Calculated properties

Task: estimate the GGA-PBEsol result for MgZnO₂ [#156] (+0.75% biaxial strain in the (0001) plane).
Answer: average volume per atom 12 Å³/atom

Q: What does r²SCAN give for NiAs-type SnCu?
A: The average volume per atom is 19 Å³/atom.
Measurements on it find a volume of 19.33 Å³/atom (diffraction).

Task: estimate the GGA-PBEsol result for TaHfC₂ [#123].
Answer: average volume per atom 12 Å³/atom

Q: What does r²SCAN give for TiNbRu₂ [#123]?
A: The average volume per atom is 15 Å³/atom.

Q: What does GGA-PBEsol give for B4 magnesium selenide (+1% biaxial strain in the (0001) plane)?
A: The average volume per atom is 26 Å³/atom.

Q: What does DFT-LDA give for NbFeAs [#216]?
A: The average volume per atom is 15 Å³/atom.

Q: What does GGA-PBEsol give for fluorite cerium(IV) oxide (at 6 GPa)?
A: The average volume per atom is 13 Å³/atom.
Experimentally, CeO2 (Fm-3m) at ambient pressure has a volume of 13.18 Å³/atom (298 K, diffraction).

Task: estimate the GGA-PBE result for In₂AlSbAs₂ [#119].
Answer: average volume per atom 29 Å³/atom

Task: estimate the Vashishta (force field) result for α-cristobalite SiO2 [P41212] (at 3 GPa).
Answer: average volume per atom 12 Å³/atom
As measured, SiO2 (P41212) at ambient pressure has a volume of 14.35 Å³/atom (diffraction).

Q: What does PBE+D3(BJ) give for zinc-blende carborundum (-2% uniaxial strain along [110])?
A: The average volume per atom is 10 Å³/atom.
In the lab, unstrained SiC (F-43m) shows a volume of 10.35 Å³/atom (diffraction).

Q: What does r²SCAN+D3(BJ) give for defect chalcopyrite mercury gallium sulfide?
A: The average volume per atom is 23 Å³/atom.
Measurements on it find a volume of 22.21 Å³/atom (diffraction).

Q: What does PET-OMat-S (machine-learned potential) give for GaAlN₂ [#156] (-1.2% biaxial strain in the (0001) plane)?
A: The average volume per atom is 11 Å³/atom.

Task: estimate the DFT-LDA result for platinum (-1.2% biaxial strain in the (001) plane).
Answer: average volume per atom 15 Å³/atom
When unstrained Pt (Fm-3m) is measured, the volume is 15.09 Å³/atom (diffraction).

Q: What does PET-MAD-S 1.6 (machine-learned potential) give for 2H-zinc(II) sulfide?
A: The average volume per atom is 20 Å³/atom.
As measured, it has a volume of 19.81 Å³/atom (diffraction).

Q: What does r²SCAN give for CuCd [#123]?
A: The average volume per atom is 16 Å³/atom.

Task: estimate the GFN1-xTB (tight binding) result for WC-type ZrS [P-6m2].
Answer: average volume per atom 20 Å³/atom
Experimentally, ZrS (P4/nmm) has a volume of 19.88 Å³/atom (diffraction).

Q: What does GGA-PBEsol give for hexagonal molybdenum monophosphide (at 4 GPa)?
A: The average volume per atom is 14 Å³/atom.
Experimentally, MoP (P-6m2) at ambient pressure has a volume of 14.35 Å³/atom (diffraction).

Task: estimate the GGA-PBEsol result for NaLiNb₂O₆ [#146].
Answer: average volume per atom 12 Å³/atom

Task: estimate the DFT-LDA result for hexagonal Laves phase CaMg₂.
Answer: average volume per atom 26 Å³/atom
As measured, CaMg2 (P63/mmc) has a volume of 28.62 Å³/atom (diffraction).

Task: estimate the PET-MAD-S 1.6 (machine-learned potential) result for PbZnSe₂ [#115].
Answer: average volume per atom 30 Å³/atom

Task: estimate the PET-OMat-S (machine-learned potential) result for vanadium metal [#229] (at 12 GPa).
Answer: average volume per atom 13 Å³/atom
Experimentally, V (Im-3m) at ambient pressure has a volume of 13.94 Å³/atom (diffraction).

Task: estimate the GGA-PBE result for MgCu2 [Fd-3m].
Answer: average volume per atom 15 Å³/atom
Measurements on it find a volume of 14.42 Å³/atom (diffraction).

Q: What does SCAN give for zinc-blende InSb [F-43m]?
A: The average volume per atom is 35 Å³/atom.
Experiment gives it a volume of 34.12 Å³/atom (diffraction).

Task: estimate the r²SCAN result for Ti₂AlB [#194].
Answer: average volume per atom 15 Å³/atom

Q: What does r²SCAN+SOC give for ZrTaCu2 [P-6m2]?
A: The average volume per atom is 16 Å³/atom.

Task: estimate the PET-MAD-S 1.6 (machine-learned potential) result for wurtzite AlN [P63mc] (+1% biaxial strain in the (10-10) plane).
Answer: average volume per atom 11 Å³/atom
When unstrained AlN (P63mc) is measured, the volume is 10.43 Å³/atom (diffraction).

Task: estimate the GFN1-xTB (tight binding) result for rock-salt TiN [Fm-3m] (+1.2% uniaxial strain along [001]).
Answer: average volume per atom 9 Å³/atom
As measured, unstrained TiN (Fm-3m) has a volume of 9.51 Å³/atom (diffraction).

Task: estimate the PET-OMAD-S (machine-learned potential) result for chalcopyrite CdSnAs2 [I-42d].
Answer: average volume per atom 28 Å³/atom

Q: What does PET-MAD-S 1.6 (machine-learned potential) give for CuIr₃ [#221]?
A: The average volume per atom is 14 Å³/atom.

Task: estimate the PW91 result for CdBeSSe [R3m].
Answer: average volume per atom 21 Å³/atom

Q: What does PET-MAD-S 1.6+D3(BJ) (machine-learned potential) give for MgBeSe₂ [#156]?
A: The average volume per atom is 21 Å³/atom.

Task: estimate the rev-vdW-DF2 result for L12 Pd₃Sn.
Answer: average volume per atom 17 Å³/atom
Experiment gives it a volume of 15.61 Å³/atom (diffraction).